DFT results

ordered Sn₀.₅Si₀.₅O₂ (C222₁, No. 20), (110) surface, slab thickness = 10.2 Å
functional: SevenNet-0 (machine-learned potential)
surface energy per unit area: 0.46 J/m2

ScGa3In2N6 (Pm)
functional: HSE06
calculated VBM–CBM gap: 1.69 eV

SnGeBi2Sb2Se8, sheet
functional: LDA
D(E) averaged from about 0.4 eV below to about 0.4 eV above E_F: 0.138 states/eV per atom
mixing enthalpy ΔH_mix with respect to SnGeBi₄Se₈ and SnGeSb₄Se₈ in the same 2D structure: 1.308 meV atom⁻¹

m-HfO₂, (001) surface, slab thickness = 10.5 Å
functional: SCAN
remark: doubtful: the cells may differ in a second way, such as a distortion that only some of them made, so their differences needn't come from the stated change
ionization potential: 7.54 eV

TaWMo3P5 (P3m1), B substituting for P (site 4 of 5), 1 in 20
functional: LDA
D(E) averaged from about 0.4 eV below to about 0.4 eV above E_F: 0.377 states/eV per atom

ZrTi3N4 (Pm-3m), neutral N vacancy (next to 6 Ti), 32-atom cell, from the pure elements
functional: PBEsol
defect formation energy: 2.58 eV

Li₂GeO₃ (Cmc2₁, No. 36), (110) surface, slab thickness = 14.3 Å
functional: RPBE
electron affinity (EA): 2.06 eV

L12 MnPt3 (Pm-3m), (111) surface, 6.7 Å film
functional: r²SCAN+rVV10
net magnetic moment μ: 1.24 μ_B/atom

HfZr7N8 (C2/m), Nb substituting for Zr (site 2 of 4), 1 in 14
functional: PBE
substitutional energy: 1.45 eV

wurtzite HgTe (P63mc), (11-20) surface, 11.5 Å film
functional: PBEsol
average nearest-neighbour interatomic distance: 2.774 Å
geometric slab thickness excluding atomic radii: 9.556 Å
minimum nearest-neighbour distance: 2.742 Å

B1 KH, (110) surface, slab thickness = 11.9 Å
functional: vdW-DF-C09
surface energy per unit area: 0.44 J/m2

orthorhombic Bi₂Se₃, (001) surface, slab thickness = 11.4 Å
functional: HSE06@PBE
calculated min. direct gap: 1.994 eV
experiment: bulk Bi2Se3 (quintuple-layer structure, R-3m): band gap 0.3 eV (ARPES)